Benchmark for LaTa3O9 (Pnma)

### Volume
| source | value | notes |
|---|---|---|
| hybrid DFT (HSE06) | 12.16 Å³/atom | calculated |
| DFT (r2SCAN) | 12.2 Å³/atom | calculated |
| r2SCANh | 12.12 Å³/atom | calculated |
| MACE-MPA-0+D3(BJ) (machine-learned potential) | 12.28 Å³/atom | calculated |
| DFT (PBEsol) | 12.08 Å³/atom | calculated |
| lab | 12.11 Å³/atom | diffraction |